1. HfZrSn2Se8 (space group I-4m2): PBEsol average DOS within approximately ±0.4 eV of the Fermi level 0.260 states/eV per atom
2. Si5C (space group I-4m2), +0.75% biaxial strain in the (001) plane: OFR2 average DOS within approximately ±0.2 eV of the Fermi level 0.037 states/eV per atom, strain energy E_s 1.059 meV atom⁻¹, ⟨σ_∥⟩ (tension positive) 1.539 GPa
3. rhenium triboride (space group R-3m): BLYP E_f -0.07 eV/atom
4. tetradymite (Bi2Te2S): MACE-MPA-0 (machine-learned potential) (remark: doubtful: it includes the strain energy of another functional's geometry) E_f -0.32 eV/atom
5. Ag3TaSe4 (space group P-43m): PBEsol E_f -0.38 eV/atom
6. La2Ag3Si (space group Pmm2): AM05 average DOS within approximately ±0.2 eV of the Fermi level 0.668 states/eV per atom
7. Zr3S3Se2Te (space group P3m1), -2.4% biaxial strain in the (0001) plane: r²SCAN+D3(BJ) lattice parameter a 3.662 Å, lattice constant c 18.62 Å, density ρ 5.033 g/cm³, average distance from each atom to its closest neighbor 2.625 Å, smallest first-neighbour distance of selenium 2.639 Å, maximum first-shell Se–neighbour separation r_max 2.681 Å
8. K2ScH5 (space group P4/mmm), on the lattice of K2AlH5: r²SCAN calculated lowest direct band-gap energy E_dir 2.386 eV
9. BiSbNb2O8 (space group P-1): r²SCAN static dielectric constant 32.0
10. AsTe2 (space group C2/m): LDA average DOS within approximately ±0.2 eV of the Fermi level 0.424 states/eV per atom
11. NbFeNiSi2 (space group I-4m2), on the lattice of ZrFeNiSi2: LDA average DOS within approximately ±0.2 eV of the Fermi level 0.679 states/eV per atom
12. Pt7Cu (space group Fm-3m): GFN1-xTB (tight binding) cell volume per atom 16.8 Å³ per atom [observed: volume = 14.77 Å³/atom (diffraction)]
13. Ti2CuC (space group P6_3/mmc): r²SCAN average DOS within approximately ±0.2 eV of the Fermi level 0.902 states/eV per atom
14. Hf2GeSb3 (space group P-4m2): PBEsol E_f -0.51 eV/atom
15. Ca2YS3 (space group P-3m1), -1.5% uniaxial strain along [0001]: HSE06 average DOS within approximately ±0.2 eV of the Fermi level 0.206 states/eV per atom, strain energy E_s 1.540 meV atom⁻¹, uniaxial stress (+ tensile, − compressive) -1.489 GPa
16. ScLiGa2 (space group R-3m): PET-MAD-S 1.6 (machine-learned potential) VRH shear modulus G 47.69 GPa, Young's modulus (Voigt–Reuss–Hill average) 114.4 GPa, stiffness matrix element C11 128.7 GPa, stiffness matrix element C12 15.78 GPa, stiffness matrix element C13 43.80 GPa, stiffness matrix element C33 106.8 GPa
17. Sc5InGaN7 (space group R3m): PET-OMat-S+D3(BJ) (machine-learned potential) cell volume per atom 11.2 Å³ per atom
18. Pb4SnTe5 (space group R-3m): DD-PBE0 calculated E_gap 0.73 eV [observed: Pb0.8Sn0.2Te (alloy, Fm-3m): band gap = 0.21 eV (300 K, p-type, electrolyte contact, near-surface region, capacitance-voltage extrapolation)]
19. ottemannite tin sesquisulfide, -0.5% biaxial strain in the (001) plane: r²SCAN+rVV10 strain energy E_s 0.274 meV atom⁻¹, ⟨σ_∥⟩ (tension positive) -0.371 GPa
20. CaNiLiGa (space group R3m): PBEsol (remark: doubtful) average electron speed at the Fermi level 4.436 10⁵ m/s
21. LuGaNb2O8 (space group Cm): MACE-MPA-0 (machine-learned potential) VRH shear modulus G 45.28 GPa, Young's modulus (Voigt–Reuss–Hill average) 122.6 GPa, highest Γ-point phonon frequency of the simulation cell 861.9 1/cm, ν_VRH 0.354, v_L (polycrystal) 6.050 km s⁻¹, transverse sound velocity v_t of the polycrystalline aggregate 2.879 km s⁻¹
22. MgTiGa2 (space group P4/mmm): MS2 average DOS within approximately ±0.2 eV of the Fermi level 0.365 states/eV per atom, average electron speed at the Fermi level 5.457 10⁵ m/s
23. CdAlAsSe (space group R3m), -1% biaxial strain in the (0001) plane: B3PW91 calculated lowest direct band-gap energy E_dir 2.273 eV
24. Ta5V (space group P4/mmm), -3% uniaxial strain along [110]: PBEsol lowest zone-center optical phonon frequency (negative if imaginary) 54.21 1/cm